Computed values

Task: estimate the DFT-PBE result for ScGaN2 (space group R-3m) (+1% biaxial strain in the (10-10) plane).
Answer: a-axis lattice constant 3.131 Å, cell length c 15.10 Å, ρ 5.496 g/cc, mean NN distance 2.157 Å, minimum distance from N to its nearest neighbors 2.137 Å and maximum distance from N to its first-shell neighbors 2.242 Å

Q: What does DFT-PBEsol give for rhombohedral ScIn2AlO6 (space group R3, No. 146) ([1-100] axis strained uniaxially by +1%)?
A: The a-axis lattice constant is 5.310 Å, the cell length c is 13.95 Å, the ρ is 5.856 g/cc, the mean NN distance is 1.986 Å, the minimum distance from In to its nearest neighbors is 2.111 Å and the maximum distance from In to its first-shell neighbors is 2.303 Å.

Q: What does DFT-PBEsol give for monoclinic SiGe5N8 (space group Pm, No. 6) (-1.2% biaxial strain parallel to (001))?
A: The a-axis lattice constant is 7.911 Å, the b lattice parameter is 3.030 Å, the cell length c is 8.060 Å, the ρ is 4.961 g/cc, the mean NN distance is 1.807 Å and the minimum distance from Si to its nearest neighbors is 1.742 Å.

Task: estimate the DFT-PBE result for hexagonal LaCrGe3 (space group P6_3/mmc, No. 194) ([11-20] axis strained uniaxially by -1.5%).
Answer: a-axis lattice constant 6.206 Å, cell length c 5.774 Å, ρ 7.118 g/cc, mean NN distance 2.619 Å, minimum distance from Cr to its nearest neighbors 2.502 Å and maximum distance from Cr to its first-shell neighbors 2.518 Å
When unstrained LaCrGe3 (P63/mmc) is measured, a = 6.198, c = 5.765 Å (polycrystal, 295 K, powder X-ray diffraction).

Q: What does DFT-PBE give for high-temperature clinoenstatite (MgSiO3) ([001] axis strained uniaxially by -1%)?
A: The a-axis lattice constant is 10.21 Å, the b lattice parameter is 8.893 Å, the cell length c is 5.332 Å, the ρ is 2.982 g/cc, the mean NN distance is 1.717 Å and the minimum distance from Si to its nearest neighbors is 1.615 Å.
In experiments on unstrained MgSiO3 (phase not stated), the density is 3.19 g/cm³ (monoclinic).

Q: What does DFT-r2SCAN give for GeSc2SeTe3 (space group Imm2)?
A: The a-axis lattice constant is 5.779 Å, the b lattice parameter is 5.821 Å, the cell length c is 11.69 Å, the ρ is 5.272 g/cc, the mean NN distance is 2.801 Å and the minimum distance from Ge to its nearest neighbors is 2.838 Å.

Task: estimate the DFT-PBE result for In2Al3P2As3 (space group Cm) (+1.6% uniaxial strain along [001]).
Answer: a-axis lattice constant 13.64 Å, b lattice parameter 4.096 Å, cell length c 10.25 Å, ρ 4.001 g/cc, mean NN distance 2.458 Å and minimum distance from Al to its nearest neighbors 2.370 Å

Task: estimate the rev-vdW-DF2 result for trigonal Pt3Se4Te2 (space group P3m1, No. 156) (-1% biaxial strain parallel to (0001)).
Answer: a-axis lattice constant 3.853 Å, cell length c 15.27 Å, ρ 9.779 g/cc, mean NN distance 2.587 Å, minimum distance from Te to its nearest neighbors 2.647 Å and maximum distance from Te to its first-shell neighbors 2.653 Å

Task: estimate the DFT-PBEsol result for tetragonal perovskite BaTiO3.
Answer: a-axis lattice constant 3.967 Å, cell length c 4.070 Å, ρ 6.045 g/cc, mean NN distance 2.089 Å and shortest interatomic distance involving Ti 1.839 Å
In the lab, it shows a = 3.992, c = 4.036 Å (tetragonal perovskite, 298 K) and a density of 6.02 g/cm³ (300 K).

Task: estimate the DFT-PBEsol result for WMo5N6 (space group C2/m) (-1% uniaxial strain along [010]).
Answer: a-axis lattice constant 14.76 Å, b lattice parameter 2.799 Å, cell length c 5.670 Å, ρ 10.60 g/cc, mean NN distance 2.151 Å and minimum distance from W to its nearest neighbors 2.146 Å

Q: What does DFT (LDA) give for orthorhombic Hf3Ni2Si3 (space group Cmcm, No. 63)?
A: The a-axis lattice constant is 3.785 Å, the b lattice parameter is 9.664 Å, the cell length c is 12.73 Å, the ρ is 10.51 g/cc, the mean NN distance is 2.416 Å and the minimum distance from Si to its nearest neighbors is 2.241 Å.
When it is measured, a = 3.831, b = 9.862, c = 13.003 Å (diffraction, on the paper's own axes) and the density is 9.97 g/cm³ (orthorhombic, X-ray density, X-ray diffraction).

Task: estimate the DFT-PBE result for rhombohedral Ru4GeSi3 (space group R3, No. 146) ([0001] axis strained uniaxially by -1.5%).
Answer: a-axis lattice constant 6.749 Å, cell length c 8.223 Å, ρ 8.618 g/cc, mean NN distance 2.410 Å, minimum distance from Si to its nearest neighbors 2.406 Å and maximum distance from Si to its first-shell neighbors 2.983 Å

Task: estimate the DFT-PBE result for monoclinic Cd6SSe5 (space group Cm, No. 8).
Answer: a-axis lattice constant 16.05 Å, b lattice parameter 4.343 Å, cell length c 10.34 Å, ρ 5.266 g/cc, mean NN distance 2.639 Å and β (conventional cell) 105.4 °

Task: estimate the DFT-PBE result for Hf6Co15Ni8 (space group Fm-3m).
Answer: a-axis lattice constant 11.41 Å

Task: estimate the DFT-PBE result for α-cristobalite SiO2 (space group P41212) (remark: doubtful).
Answer: a-axis lattice constant 5.076 Å
In the lab, it shows a = 4.978, c = 6.948 Å (α-cristobalite).

Q: What does PBE+D3(BJ) give for W3MoS4Se4 (space group P-6m2)?
A: The a-axis lattice constant is 3.214 Å, the cell length c is 24.88 Å, the ρ is 8.141 g/cc and the mean NN distance is 2.471 Å.